Simulation summary

According to DFT-PBEsol, Sr2MnWO6 (Fm-3m) has a largest spin moment on one atom of 3.322 μB. When Sr2MnWO6 (P21/c) is measured, the ordered moment is 4.54 μB (for Mn, 2.4 K, neutron powder diffraction).
According to optB86b-vdW, Ti2CoRuPt2Cu2 (Pmmm) (1 + 1 superlattice) has a largest spin moment on one atom of 0.000 μB.
According to PBEsol0, CsVI3 (P63/mmc) has a largest spin moment on one atom of 2.676 μB. In experiments on it, the ordered moment is 1.64 μB (for V, extrapolated to 0 K, by neutron scattering).
At the DFT-r2SCAN level, a sheet of MnS2 (two layers, parallel, S over Mn) shows a largest spin moment on one atom of 2.923 μB.